First-principles data

## platinum tin sulfide PtSnS (space group Pca21)
r2SCAN+rVV10 results
volume per atom: 19.3 Å^3/atom

## barium tin sulfide BaSnS2 (space group P21/c)
r2SCAN+rVV10 results
effective hole mass m_h* along the direction of largest mass: 3.37 m₀
vertical energy spacing from the valence band edge to the next band below: 0.17 eV
minimum energy separation to the next conduction band for states near the CBM: 0.00 eV
minimum VB1–VB2 splitting over states near the VBM: 0.00 eV
energy separation between the CBM and the opposite-spin conduction band edge: 0.00 eV
abs(E_v↑ − E_v↓): 0.00 eV

## strontium gallium germanide SrGa2Ge2 (space group I4/mmm)
r2SCAN+rVV10 results
formation energy per atom: -0.32 eV atom⁻¹

## tantalum ruthenium carbide TaRu3C (space group Pm-3m)
DFT (r2SCAN) results
formation energy per atom: -0.08 eV atom⁻¹

## RbAlSiO4 (space group F-43m), temperature: 300
PET-MAD, anharmonic (SCPH), static frequency at 300 K, on a structure that the potential relaxed and DFT didn't results
static SCPH frequency of the lowest zone-center optical mode at 300 K using an MLIP: -21 cm⁻¹

## CaCu5-type LaCu5 (space group P6/mmm)
DFT (r2SCAN) results
net magnetic moment μ: 0.00 μB/atom

## wurtzite InSb
HSE06+D3 results
net magnetic moment μ: 0.00 μB/atom

## zinc-blende AlSb
hybrid DFT (HSE06) results
calculated minimum direct energy gap: 2.31 eV
calculated electronic band gap E_g with SOC included: 1.54 eV
measured: smallest direct gap 2.2 eV (zincblende, 300 K), band gap 1.63 eV (300 K, bulk)

## lithium titanium sulfide Li2TiS3 (space group C2/c)
DFT (r2SCAN) results
formation energy per atom: -1.52 eV atom⁻¹

## tin fluoride SnF2 (space group Fdd2)
DFT (r2SCAN) results
mass density: 4.65 g/cm^3
energy above the lowest-energy combination of other phases: 50 meV/atom
cohesive energy E_c: 4.03 eV atom⁻¹
measured: SnF2 (C2/c): cohesive energy 3.81 eV per atom (heats of formation); SnF2 (monoclinic, C2/c): density 4.87 g/cm³ (single crystal)

## Cu3TaTeSe3 (space group R3m)
r2SCAN+rVV10 results
formation energy per atom: -0.50 eV atom⁻¹

## α-LaB3O6
r2SCAN+rVV10 results
volume per atom: 10.4 Å^3/atom
measured: volume 10.53 Å³/atom (diffraction)

## SrYPd4Ga2 intermetallic (space group P-6m2)
DFT-PBEsol results
calculated bandgap: 0.00 eV

## MgGa2As2S4 (space group P-3m1), temperature: 300
r2SCAN+rVV10 results
vdW-corrected r2SCAN phonon thermal conductivity κ_ph in the direction of best heat conduction at 300 K: 27.6 W m⁻¹ K⁻¹
average LTC at 300 K excluding isotope scattering, from r2SCAN Boltzmann transport calculations: 19.01 W m⁻¹ K⁻¹
r2SCAN BTE 4ph share of heat-carrying phonon scattering at T = 300 K: 12 %
r2SCAN BTE mean free path Λ_50 at 50% thermal conductivity accumulation at 300 K: 77.8 nm
a-axis lattice thermal conductivity at 300 K (r2SCAN, phonon BTE): 27.57 W m⁻¹ K⁻¹
b-axis lattice thermal conductivity at 300 K from the Boltzmann transport equation with r2SCAN: 27.57 W m⁻¹ K⁻¹

## sodium indium telluride NaInTe2 (space group I4/mcm)
r2SCAN+rVV10 results
volume per atom: 30.8 Å^3/atom
measured: volume 31.53 Å³/atom (diffraction)

## BN (space group Cmme)
r2SCAN+D4 results
net magnetic moment μ: 0.00 μB/atom